| Crystal | Symmetry | Case | Functional | Remark | Result | lab value |
|---|---|---|---|---|---|---|
| InY2 | P63/mmc | (11-20) face, 5.3 Å film | PBE | - | electronic DOS in a window of about ±0.2 eV centered on the Fermi energy 1.632 states/eV per atom | - |
| C38-type AlGeMn | - | - | PBEsol | - | electronic DOS in a window of about ±0.2 eV centered on the Fermi energy 0.576 states/eV per atom; spin polarization near the Fermi level -46.87 %; largest local spin magnetic moment μ_spin 1.784 μB | ordered moment = 1.4 μB (powder, for Mn, neutron diffraction) |
| Si2Zr3 | - | film with its surfaces parallel to the (100) planes, about 11 Å thick, with As for the outermost Si | PBE | - | electronic DOS in a window of about ±0.2 eV centered on the Fermi energy 1.002 states/eV per atom | - |
| Cu3Sn | P63/mmc | - | PBEsol+D3 | - | electronic DOS in a window of about ±0.2 eV centered on the Fermi energy 0.267 states/eV per atom | - |
| ordered Ta0.25Nb0.75As0.25P0.75 | Cm | (010) face, 8.4 Å film | r2SCAN | - | electronic DOS in a window of about ±0.2 eV centered on the Fermi energy 0.580 states/eV per atom | - |
| PW | I41md | (110) face, 4.5 Å film | PBEsol | - | electronic DOS in a window of about ±0.2 eV centered on the Fermi energy 0.618 states/eV per atom | - |
| HfZrTaS6 | Cm | sheet, 1 layer | PBE+D3(BJ) | - | electronic DOS in a window of about ±0.2 eV centered on the Fermi energy 0.314 states/eV per atom | - |
| CrHTi | Amm2 | - | PBE | - | electronic DOS in a window of about ±0.2 eV centered on the Fermi energy 0.806 states/eV per atom; mean Fermi speed 3.260 10⁵ m/s; G_Hill 68.61 GPa; Hill Young's modulus EH 180.8 GPa; Voigt-Reuss-Hill Poisson ratio ν_VRH 0.318; longitudinal sound velocity vl (polycrystalline) 6.822 km s⁻¹ | - |
| ThCr2Si2-type As2CeNi2 | - | - | PBE | doubtful | electronic DOS in a window of about ±0.2 eV centered on the Fermi energy 0.371 states/eV per atom; spin polarization near the Fermi level -4.70 % | - |
| N3NbTi2 | I4/mmm | (001) face, 6.5 Å film | PBEsol | - | electronic DOS in a window of about ±0.2 eV centered on the Fermi energy 0.333 states/eV per atom | - |
| Ca2P | R-3m | - | PBE | - | electronic DOS in a window of about ±0.2 eV centered on the Fermi energy 0.601 states/eV per atom; mean Fermi speed 3.011 10⁵ m/s | - |
| Co2Mn | P-3m1 | (0001) face, 17.8 Å film | r2SCAN | doubtful | electronic DOS in a window of about ±0.2 eV centered on the Fermi energy 1.509 states/eV per atom | - |